Simulation summary

Within DFT (r2SCAN), PtIr7N16 [#1] is found to have a density of 13.23 g/cm³, an energy above competing phases of 363 meV/atom, a cohesive energy of 5.15 eV/atom and a states at Fermi level of 0.14 per eV per atom.
A neutral sulfur vacancy in ordered CuAlTe1.5S0.5 [#5] was studied in DFT (r2SCAN), where its change of the net moment by a vacancy equals 0.00 μB.
Within hybrid DFT (HSE06), HoTiO3Cl [#12] (remark: 4f levels left out) is found to have a computed least direct gap of 4.94 eV.
Pd2Pt3 [#139] was studied in DFT (r2SCAN), where its density equals 17.51 g/cm³, its energy above competing phases equals 13 meV/atom, its cohesive energy equals 5.07 eV/atom and its states at Fermi level equals 1.55 per eV per atom.
olivine-type calcium thiosilicate was studied in an estimate of Ce³⁺'s light (PBEsol ΔSCF and a learned potential's force constants, scaled to measurement), where its estimated energy of Ce³⁺'s 5d-4f emission equals 2.42 eV.
cubic SrTiO3 [Pm-3m] was studied in HSE06 (on a learned potential's structures, which DFT didn't relax again where its forces were small, with any size correction from that potential's own relaxations, and in HSE06's lattice), where its migration barrier for O by vacancies along the easiest path, by HSE06 equals 0.44 eV.
orthorhombic beryllium silicon nitride [#33] (atoms: as cut) was studied in G₀W₀@r²SCAN, where its computed band gap by G0W0 equals 7.40 eV.
Within DFT (r2SCAN), a neutral oxygen vacancy in TiSi2O6 [#15] is found to have a change of the net moment by a vacancy of 0.00 μB.
Interstitial oxygen in thallium pyrovanadate [#164] was studied in r²SCAN, against HSE06's band edges, where its defect's donor level, below the conduction-band bottom equals 2.77 eV, its defect's acceptor level, above the valence-band top equals 1.22 eV and its defect's deepest level, from the nearer band edge equals 1.22 eV.
10H-zinc(II) sulfide was studied in the study of doping limits (r²SCAN, against HSE06's band edges), where its n-type doping limit below the conduction-band bottom equals 0.16 eV and its p-type doping limit above the valence-band top equals -0.32 eV.
The (10-14) face of HfTiCN [#160] was studied in DFT (r2SCAN) (remark: on the second side of (10−14), O next to Hf, H to C and Hf), where its barrier to splitting adsorbed H2O in r2SCAN equals 0.21 eV and its transition-state energy for splitting H2O in r2SCAN equals -0.589 eV.
Within a Pourbaix diagram (r²SCAN, with tabulated energies of ions and oxides), Na4Sn2Si3O12 [#167] (pH: 7) is found to have a driving force to decompose in water at pH 7 and 1.23 V of 0.16 eV per atom, a share of its atoms other than O and H that dissolve or leave as gas at pH 7 and 1.23 V of 78 % and a volume of the solids with oxygen that it turns into at pH 7 and 1.23 V, over its own of 0.3.
ZrFe3Ge2 [#191] was studied in DFT (r2SCAN), where its largest atomic moment equals 2.61 μB, its magnetisation equals 0.00 T, its size of the spin polarisation at Fermi level equals 0.00 % and its lead of parallel spins over the best other order equals -101 meV per magnetic atom.
Within DFT (r2SCAN), the (001) face of Ca8Mg8GeO4(AsO4)7F8 [#5] (remark: may be polar) is found to have a surface energy of 0.88 J/m².
Within hybrid DFT (HSE06), LaP3O9 [C2221] is found to have a computed least direct gap of 7.55 eV.
Within DFT (r2SCAN), potassium manganate(VI) [#62] (remark: the magnetic order is undecided) is found to have a magnetic moment of 0.14 μB per atom.